Crystal	Space group	Case	Method	Atomic volume [Å³ per atom]	measured
ZrTa2Si6	C222	-1.6% biaxial strain in the (010) plane	DFT (r2SCAN)	14.7	-
LiGaO$_{2}$ (lithium gallium oxide)	P4mm, no. 99	-	DFT (LDA)	12.0	LiGaO2 (Pna21): volume = 10.75 Å³/atom (diffraction)